| Formula | Space group | Functional | Unit cell dimension a [Å] | b-axis lattice constant [Å] | Lattice parameter c [Å] | β (conventional cell) [°] | lab value |
|---|---|---|---|---|---|---|---|
| EuB2S4 | P21/c | PBE+U | 6.499 | 14.21 | 6.136 | 109.5 | a = 6.433, b = 14.099, c = 6.073 Å (crystal structure determination, on the paper's own axes) |